Simulation summary

With LAK, we obtain for tetragonal Hg₄MgS₅ [#119] a calculated width of the largest electronic gap close to EF of 0.499 eV and a calculated occupied-unoccupied gap of 0.499 eV.
With PBE0, we obtain for a neutral O interstitial in KFeCl4 [P21/c] (24-atom cell) a calculated width of the largest electronic gap close to EF of 3.889 eV, a calculated occupied-unoccupied gap of 3.889 eV, a net spin magnetic moment per cell of 20 μB and a maximum local spin moment of 4.024 μB.
With r2SCAN0, we obtain for a neutral missing P atom (site 4 of 5) in monoclinic Al₃Ga₂P₅ [#8] (calculated in a cell of 30 atoms) a calculated width of the largest electronic gap close to EF of 1.272 eV, a net spin magnetic moment per cell of 1 μB and a maximum local spin moment of 0.236 μB.
With PBEsol, we obtain for I replacing S (next to 3 Sn) in rhombohedral Sn₃ZrS₈ [#166] (1 of 32 replaced) a calculated width of the largest electronic gap close to EF of 0.525 eV and a calculated occupied-unoccupied gap of 0.000 eV.
Calculations on Te replacing Se (site 2 of 4) in triclinic KRbSe₃ [#1] (1 of 18 replaced) with GLLB-SC yield a calculated width of the largest electronic gap close to EF of 1.474 eV and a calculated occupied-unoccupied gap of 1.474 eV.
Calculations on As replacing Si (site 2 of 4) in orthorhombic Ge₃Si₇ [#44] (with 14.3% arsenic) with revTPSS (remark: doubtful: the k-points may have missed a band edge, or a crossing of bands) yield a calculated width of the largest electronic gap close to EF of 0.381 eV. Experimentally, Si0.70Ge0.30 (alloy, amorphous) has an optical gap of 1.5 eV (film, hydrogenated amorphous alloy).
Calculations on tetragonal TiZrPb₂O₆ [#99] with PBEsol yield a calculated width of the largest electronic gap close to EF of 2.367 eV and a calculated occupied-unoccupied gap of 2.367 eV.
With r2SCAN0, we obtain for Ge replacing Al in rhombohedral AlScO₃ [#161] (1 of 8 replaced) a calculated width of the largest electronic gap close to EF of 4.362 eV, a calculated occupied-unoccupied gap of 2.333 eV, a net spin magnetic moment per cell of 1 μB and a maximum local spin moment of 0.387 μB.
With HSE06, we obtain for tetragonal MoW₃O₁₂ [#75] a calculated width of the largest electronic gap close to EF of 1.372 eV and a calculated occupied-unoccupied gap of 1.372 eV.
With HSE06, we obtain for CdZrP2 [P3m1] a calculated width of the largest electronic gap close to EF of 0.386 eV and a calculated occupied-unoccupied gap of 0.386 eV.
With PBE0@PBE, we obtain for Ca replacing Mg in dolomite-type CdMgC₂O₆ (1 of 4 replaced) a calculated width of the largest electronic gap close to EF of 6.273 eV and a calculated occupied-unoccupied gap of 6.273 eV.
Calculations on a neutral missing F atom (4-fold site) in orthorhombic MnLi₂F₄ [#65] (calculated in a cell of 28 atoms) with PBE yield a calculated width of the largest electronic gap close to EF of 1.027 eV and a calculated occupied-unoccupied gap of 1.027 eV.
Calculations on InGaSeTe [R3m] (under -2.4% of biaxial strain in the (0001) plane (on the ordered crystal's own axes)) with LDA yield a calculated width of the largest electronic gap close to EF of 0.653 eV and a calculated occupied-unoccupied gap of 0.653 eV.
With HSE06, we obtain for trigonal Ga₃InTe₄ [#156] a calculated width of the largest electronic gap close to EF of 0.812 eV and a calculated occupied-unoccupied gap of 0.812 eV.
Calculations on 2H-MoTe₂ [#194] with PBE0@PBE yield a calculated width of the largest electronic gap close to EF of 1.737 eV and a calculated occupied-unoccupied gap of 1.737 eV. Experiment gives it a band gap of 0.88 eV (2H, 300 K, infrared measurement at ambient conditions).
With HSE06@PBE, we obtain for a neutral missing N atom (site 3 of 3) in trigonal GaAl₅N₆ [#157] (calculated in a cell of 36 atoms) a calculated width of the largest electronic gap close to EF of 3.051 eV, a calculated occupied-unoccupied gap of 0.709 eV, a net spin magnetic moment per cell of 1 μB and a maximum local spin moment of 0.135 μB.